DFT results

perovskite MnTbO3 by PBE+D3 → ε(0) 22.4; vs expt.: static permittivity = 20.27 (single crystal, along c, 300 K, infrared reflectivity)
MnWO4 in P2/c by BLYP (remark: of the electrons alone, at long wavelengths) → index of refraction 2.71, birefringence 0.370; vs expt.: refractive index = 2.22 (huebnerite, at 589 nm), size of the birefringence = 0.13 (hübnerite, single crystal, at 589 nm)
BiTeCl in P6_3mc by r²SCANh → calculated bandgap 2.04 eV; vs expt.: band gap = 0.77 eV (an absorption edge that doping may raise slightly, at 5 K, by infrared transmission, on thin flakes)
ZrB12 in Fm-3m by SCAN → G (polycrystalline average) 222 GPa, isotropic Young's modulus 511 GPa, isotropic transverse contraction ratio 0.150, single-crystal elastic constant C11 466 GPa, single-crystal elastic constant C12 132 GPa, single-crystal elastic constant C13 132 GPa; vs expt.: C11 = 443 GPa (low-temperature measurement), C12 = 129 GPa (low-temperature measurement)
CrLiGe2O6 pyroxene by PBE → single-crystal elastic constant C33 149 GPa, single-crystal elastic constant C44 55.2 GPa, single-crystal elastic constant C66 62.2 GPa
cubic TaKO3 by AM05 → incompressibility 200 GPa; vs expt.: bulk modulus = 230 GPa
VAgRb2S4 in Fddd, geometry from r2SCAN plus rVV10 nonlocal correlation by evGW0 → calculated bandgap 3.25 eV
orthorhombic PtGe by MS2 → mean atomic volume 16.0 Å^3/atom; vs expt.: volume = 16.14 Å³/atom (diffraction)